DFT-PBE predicts that a sheet of monoclinic ordered Hf0.5Zr0.5Se2 [C2/m] (thickness 1 layer) has a VBM depth below vacuum of 5.5 eV.
DFT (LDA) gives the (1 0 0) surface plane of tetragonal Ge1 Si5 [I-4m2] (film thickness: 7.8 Å, termination: H) a VBM depth below vacuum of 4.8 eV.
DFT-HSE06 predicts that a sheet of Al1 Ga1 O3 (remark: doubtful) has a VBM depth below vacuum of 9.7 eV.
DFT-HSE06 predicts that the (1 1 0) surface plane of cubic Te1 Zn1 [F-43m] (8.6 Å thick film) has a VBM depth below vacuum of 5.7 eV. Experimentally, it has an ionisation energy of 5.76 eV ((110) face).
DFT-PBEsol gives the (11-20) surface plane of trigonal Cd1 Mg1 S4 Zn2 [P3m1] (3.9 Å thick film) a VBM depth below vacuum of 6.4 eV.
rev-vdW-DF2 gives a sheet of monoclinic Bi1 Sb1 Se1 Te2 [P2_1/m] (thickness 1 layer) a VBM depth below vacuum of 5.2 eV.
HSE06@PBE gives a sheet of rhombohedral In1 Se1 [R3m] (thickness 1 layer) a VBM depth below vacuum of 6.5 eV.
PBE+D3(BJ) gives a sheet of In2TeSe [Cm] (1 layer) (remark: doubtful) a VBM depth below vacuum of 5.6 eV.
DFT-r2SCAN gives the (100) surface of Li2ScInO4 [I-4m2] (4.2 Å film) a VBM depth below vacuum of 5.5 eV.
DFT (LDA) predicts that a sheet of HfZr3S8 [P-3m1] (1 layer) has a VBM depth below vacuum of 6.6 eV.
LAK gives the (1 1 0) surface plane of zinc-blende SiC (film thickness: 20.0 Å, termination: H) a VBM depth below vacuum of 5.4 eV.
DFT-PBEsol gives the (1 1 0) surface plane of pyrite-type ZnSe2 (6.6 Å thick film) a VBM depth below vacuum of 5.1 eV.
DFT-PBE predicts that the (11-20) surface plane of trigonal ordered In0.5Al0.5N [P3m1] (8.3 Å thick film) has a VBM depth below vacuum of 5.3 eV.
PBE+D3 gives the (110) surface of CsSrCl3 [Cmcm] (16.5 Å film) a VBM depth below vacuum of 6.4 eV.
DFT-PBE predicts that a sheet of monoclinic Hf2 S5 Se1 Zr1 [Cm] (2-layer stack) (remark: doubtful) has a VBM depth below vacuum of 6.3 eV.
vdW-DF-cx predicts that the (10-10) surface plane of 2H-AlP (13.5 Å thick film) has a VBM depth below vacuum of 5.8 eV.
BLYP predicts that the (11-20) surface plane of anti-CdCl2-type Cs2O (14.4 Å thick film) has a VBM depth below vacuum of 1.1 eV.
r2SCAN+D3(BJ) predicts that a sheet of bulk Janus 3R-MoSSe (2-layer stack) (remark: doubtful) has a VBM depth below vacuum of 4.6 eV.
PBE0@PBE gives the (110) surface of zinc-blende AlAs [F-43m] (8.1 Å film) a VBM depth below vacuum of 6.1 eV. Measurements on AlAs (F-43m) find an ionisation energy of 6 eV.
LDA+SOC predicts that a sheet of trigonal Br1 Ge1 I1 [P3m1] (thickness 1 layer) (remark: doubtful) has a VBM depth below vacuum of 6.1 eV.
PW91 predicts that the (1 1 0) surface plane of tetragonal Se2 Sn1 [I-42d] (10.2 Å thick film) has a VBM depth below vacuum of 5.8 eV.
DFT-PBEsol gives the (11-20) surface plane of rhombohedral Cd1 Mg2 S4 Zn1 [R-3m] (3.7 Å thick film) a VBM depth below vacuum of 6.4 eV.
DFT-PBE gives the (11-20) surface plane of trigonal Al1 In1 N3 Y1 [P3m1] (8.1 Å thick film) a VBM depth below vacuum of 3.7 eV.
r2SCAN+D3(BJ) gives a sheet of rhombohedral ordered GaTe0.5Se0.5 [R3m] (2-layer stack) (remark: doubtful) a VBM depth below vacuum of 5.0 eV.
DFT-HSE06 predicts that the (110) surface of Mg3ZnO4 [P4/mmm] (6.4 Å film) has a VBM depth below vacuum of 5.9 eV.
PBEsol+D3(BJ) predicts that the (11-20) surface of MgZn3S2Se2 [P3m1] (4.0 Å film) has a VBM depth below vacuum of 6.3 eV.
rev-vdW-DF2 predicts that a sheet of tetragonal O4 Pb3 Sn1 [I4mm] (2-layer stack) (remark: doubtful) has a VBM depth below vacuum of 5.0 eV.
r2SCAN+rVV10 gives a sheet of α-Hg2MoO4 (thickness 1 layer) a VBM depth below vacuum of 7.3 eV.
DFT-r2SCAN predicts that a sheet of Hf4Se4Te3S [P3m1] (2 layers) (remark: doubtful) has a VBM depth below vacuum of 5.1 eV.
DFT-PBE predicts that the (11-20) surface plane of rhombohedral K4 P2 Zn1 [R-3m] (14.1 Å thick film) has a VBM depth below vacuum of 2.8 eV.
DFT-PBE predicts that a sheet of ordered Sc2Se0.5S2.5 (remark: doubtful) has a VBM depth below vacuum of 6.5 eV.
PBE+D3(BJ) gives a sheet of Ga2SeS [P-3m1] (3 layers) (remark: doubtful) a VBM depth below vacuum of 5.7 eV.